Calculated properties

Crystal; Symmetry; Functional; Result; measured
clinopyroxene CrGe2LiO6; No. 14; r²SCAN+U; site moments (Cr) 2.39 μB; ordered moment = 2.33 μB (for Cr)
RbAgSeCl6; P312; r²SCAN; r2SCAN gap without the coupling 2.22 eV; -
CrF6Rb3; No. 225; r²SCAN+U; "other spins edge below the valence band top 2.41 eV; other spins edge above the conduction band bottom 0.56 eV"; -
BRh4Y; No. 191; r²SCAN; "reflectance (450 nm) 62 %; reflectance (550 nm) 59 %; reflectance (633 nm) 63 %; reflectance (650 nm) 64 %"; -
SrAl2Si2O8; P21/c; r²SCAN; volume 13.4 Å³/atom; -
Ir2ZnB2; I4/mmm; r²SCAN; "field gradient Vzz (Zn) 1.05 ×10²¹ V/m²; field gradient's asymmetry (Zn) 0.00; quadrupole coupling size (Zn) 3.09 MHz; highest NQR line (Zn) 0.926 MHz; field gradient Vzz (B) -1.21 ×10²¹ V/m²; field gradient's asymmetry (B) 0.00"; -
Al2Ba2Si2Sr; No. 71; r²SCAN; "elastic constant (C11) 104 GPa; elastic constant (C12) 14.7 GPa; elastic constant (C13) 18.5 GPa; elastic constant (C22) 64.4 GPa; elastic constant (C23) 21.0 GPa; elastic constant (C33) 64.2 GPa"; -
CGe2La4; No. 64; r²SCAN; "field gradient Vzz (Ge) -3.86 ×10²¹ V/m²; field gradient's asymmetry (Ge) 0.42; quadrupole coupling size (Ge) 18.3 MHz; highest NQR line (Ge) 3.00 MHz; field gradient Vzz (C) 0.70 ×10²¹ V/m²; field gradient's asymmetry (C) 0.32"; -
Mg3IrIn; P21/m; r²SCAN; "colour CIELAB (L*) 79; colour CIELAB (a*) -1; colour CIELAB (b*) -1; colour CIELAB (C*) 1"; -
GeNRu2Sr; No. 63; r²SCAN; "interband ε2 (3 eV) 14; interband ε2 (5 eV) 5.1"; -
Gd2Hf2O7; No. 227; r²SCAN; sizes of spin moments (with spin-orbit coupling, Gd) 6.83 μB; -
Bi2CuMnO6; No. 5; r²SCAN+U; electron effective mass 1.20 m_e; -